formula, symmetry, system, theory, result, measured
hexagonal WCrTe4, #187, -, DFT (LDA), net moment 0.30 μB/atom, -
orthorhombic MoTiS4, #65, -, PET-OMAD-S (machine-learned potential), volume 18.3 Å³/atom, -
monoclinic Fe2PtPdNi8, #6, "-4.5% strain along [001], no Poisson relaxation", EAM (force field), "energy relative to the unstrained cell 21.43 meV/atom; uniaxial stress, positive in tension -14.10 GPa", -
otavite (CdCO3), R-3c, -1.2% biaxial strain in the (10-10) plane, DFT-PBE, volume 11.9 Å³/atom, unstrained CdCO3 (R-3c): volume = 11.39 Å³/atom (diffraction)